With r2SCAN, we obtain for Ti₂Co₃RhIn₂ (#115) a bulk modulus K of 159 GPa. Calculations on Zr3Mn3N (Fd-3m) with r2SCAN yield a shear modulus G of 90 GPa and an elastic modulus of 214 GPa. With r²SCAN+rVV10, we obtain for SbAsSe₄ (#164) a calculated band gap of 0.00 eV. Calculations on Na4CrOsW2O12 (P-1) with r²SCAN+U yield a D_calc of 6.75 g/cc and a decomposition energy (negative if stable) of 36 meV per atom. Calculations on LaScC₂ (#6) with r²SCAN+rVV10 yield an average volume per atom of 17.5 Å3/atom. With r2SCAN, we obtain for the (001) surface plane of Ca₂TiReO₆ (#14) a surface energy σ of 1.47 J/m^2. With r²SCAN+rVV10, we obtain for Y₂ZrGeSe₆ (#166) an E_f of -1.51 eV atom⁻¹. With r2SCAN, we obtain for ZnAl₂Se₄ (#88) an average volume per atom of 28.6 Å3/atom. Experimentally, ZnAl2Se4 (I-4) has a volume of 23.58 Å³/atom (diffraction).